1. Zn3As2 [P42/nmc, no. 137]: hybrid DFT (HSE06) calculated smallest valence-to-conduction band separation at the same k-point 0.31 eV, D_calc 5.59 g/cm^3, formation energy with respect to competing phases 38 meV/atom [measured: Zn3As2 (I41/acd): band gap = 1.0 eV; Zn3As2 (tetragonal): density = 5.528 g/cm³]
2. FeTi2O6 [P42/mnm, no. 136], double counting: following, kelvin: 600: PBEsol+DMFT at 600 K magnetic-ion share of the DOS at whichever edge of that gap has the smaller share 41 %
3. Mg4GeSi [P4/mmm, no. 123]: DFT (r2SCAN) shear modulus μ 50.4 GPa, modulus of elasticity 117 GPa
4. Ba3Lu2O6 [I4/mmm, no. 139]: DFT (r2SCAN) cell volume per atom 18 Å³ per atom
5. AgCrSnS4 [Imma]: DFT (r2SCAN) cell volume per atom 21 Å³ per atom
6. Ba3Nb4O12 [P4/mmm]: DFT (r2SCAN) D_calc 6.08 g/cm^3, formation energy with respect to competing phases 25 meV/atom, cohesion energy 6.57 eV/atom, D(E_F) 0.20 per eV per atom
7. LiGaS2 [I-42d, no. 122]: r²SCANh heat of formation -1.2 eV/atom
8. LaGd2Au2In [P-3m1, no. 164]: DFT (r2SCAN) shear modulus μ 21 GPa, modulus of elasticity 58 GPa
9. Ba2CdWO6 [R-3, no. 148]: hybrid DFT (HSE06) cell volume per atom 15 Å³ per atom
10. high-pressure hexagonal Li2CO3: DFT (r2SCAN) magnetization M 0.0 Bohr magnetons per atom
11. double perovskite NaLa2TaO6: hybrid DFT (HSE06) calculated smallest valence-to-conduction band separation at the same k-point 5.85 eV
12. YPdPt2 [P4/mmm, no. 123]: DFT (r2SCAN) cell volume per atom 17 Å³ per atom
13. Cd3AsI3 [Pmm2, no. 25]: r²SCAN+rVV10 cell volume per atom 36 Å³ per atom
14. Y7ScO12 [I212121]: DFT (r2SCAN) heat of formation -3.9 eV/atom
15. Cr2NbO6 [P312]: DFT-PBE largest site-resolved magnetic moment 2.13 Bohr magnetons, saturation magnetic polarisation J_s 0.63 T, absolute DOS spin polarization at E_F 100 %, energy gain of the FM state over the most stable alternative spin configuration 9 meV per magnetic atom
16. Mn6PdAu2 [Fmmm]: DFT (r2SCAN) magnetization M 0.0 Bohr magnetons per atom
17. LuAgSe2 [P212121, no. 19]: DD-r²SCANH with spin-orbit coupling calculated energy gap 2.3 eV
18. Ti3Co2PdSb3 [Imm2, no. 44]: DFT (r2SCAN) calculated energy gap 0.0 eV
19. Co2SbAs5 [C2/m, no. 12]: DFT-PBE D_calc 6.83 g/cm^3, cohesion energy 3.69 eV/atom, D(E_F) 0.00 per eV per atom
20. Na2Cu2ZnSe3 [P63mc]: DFT (r2SCAN) shear modulus μ 19 GPa, modulus of elasticity 48 GPa
21. NaBe2H5 [P321, no. 150]: DFT (r2SCAN) magnetization M 0.0 Bohr magnetons per atom
22. CrSO4F [I-4]: a learned potential, harmonic, on a structure that the potential relaxed and DFT didn't frequency of the softest zone-centre optic mode with a machine-learning interatomic potential (negative when imaginary) 214 1/cm, ML-potential frequency of the top Gamma-point phonon excluding the LO shift 1102 1/cm, MLIP-predicted frequency of the softest cell-doubling mode (negative for an unstable mode) 132 1/cm, MLIP minimum phonon frequency ω_min (negative if imaginary, otherwise 0) 0 1/cm, phonon ω_max (MLIP) 1260 1/cm, mean phonon frequency ⟨ω⟩ (MLIP) 513 1/cm
23. ZnV2O6 [C2/m, no. 12]: DFT-PBE heat of formation -2.1 eV/atom
24. Bi3O2Se3 [I4/mmm, no. 139]: r²SCAN+rVV10 D_calc 8.24 g/cm^3, formation energy with respect to competing phases 39 meV/atom, cohesion energy 3.48 eV/atom
25. dawsonite-type NaGa(CO3)(OH)2: r²SCAN+rVV10 calculated energy gap 4.9 eV
26. NaAl(CO3)2 [R-3, no. 148]: hybrid DFT (HSE06) calculated smallest valence-to-conduction band separation at the same k-point 7.54 eV, D_calc 2.86 g/cm^3, formation energy with respect to competing phases -79 meV/atom
27. KNbS2 [P-6m2, no. 187]: HSEsol cell volume per atom 19 Å³ per atom [measured: KNbS2 (P63/mmc): volume = 19.65 Å³/atom (diffraction)]
28. Co5Ni2P [Cmcm, no. 63]: DFT (r2SCAN) D_calc 8.52 g/cm^3, formation energy with respect to competing phases 114 meV/atom, cohesion energy 4.63 eV/atom, D(E_F) 0.74 per eV per atom
29. Tl2TiF6 [P-3m1]: r²SCAN+rVV10 cell volume per atom 16 Å³ per atom
30. BaPa2O6 [I4/mmm, no. 139]: DFT (r2SCAN) cell volume per atom 14 Å³ per atom
31. Ac2CoScO6 [Fm-3m, no. 225]: DFT-PBEsol heat of formation -3.0 eV/atom
32. Tl2Hf(BO3)2 [R-3m, no. 166]: DFT (r2SCAN) magnetization M 0.0 Bohr magnetons per atom